Simulation summary

ordered Mg₀.₂₅Cd₀.₂₅Zn₀.₅S (space group No. 121), +0.75% biaxial strain in the (001) plane / TASK / computed VBM–CBM gap: 3.71 eV
NbRhCoCu (space group No. 216) / HSE06 / computed VBM–CBM gap: 0.00 eV
C₄H₆O₂ (space group No. 43), at 8 GPa / r2SCAN / computed VBM–CBM gap: 4.90 eV
ordered In₀.₁₂₅Al₀.₈₇₅As₀.₈₇₅Sb₀.₁₂₅ (space group No. 8) / evGW0@r2SCAN / computed VBM–CBM gap: 1.79 eV
ordered GaP₀.₂As₀.₆Sb₀.₂ (space group No. 44) / MS-PBEl / computed VBM–CBM gap: 0.40 eV
SnF₄ (tin tetrafluoride) (space group No. 15), at 4 GPa / HSE06+D3 / computed VBM–CBM gap: 5.56 eV
rhombohedral Se (space group R-3), at 4.5 GPa / HSE06+D3 (remark: doubtful: two programs disagree under rev-vdW-DF2) / computed VBM–CBM gap: 1.85 eV [measured: Se (rhombohedral (Se6 rings), R-3) at ambient pressure: band gap = 1.9 eV]
h-ZrRuP (space group P-62m), +1% biaxial strain in the (11-20) plane / PBEsol / computed VBM–CBM gap: 0.00 eV [measured: unstrained ZrRuP (P-62m): band gap = 0 eV (a metal, no gap)]
RuCoNi2Si8 (space group R-3m), -3% uniaxial strain along [1-100] / HSE06 / computed VBM–CBM gap: 0.00 eV
monoclinic tungstic oxide (space group No. 14) / HSE06 / computed VBM–CBM gap: 2.69 eV [measured: band gap = 2.6 eV (n-type)]
ordered Cd₀.₈Mg₀.₂S₀.₂Te₀.₈ (space group No. 160) / r2SCAN+SOC / computed VBM–CBM gap: 0.60 eV
BaLa₂MgS₅ (space group No. 140), -2% uniaxial strain along [110] / r2SCAN / computed VBM–CBM gap: 1.81 eV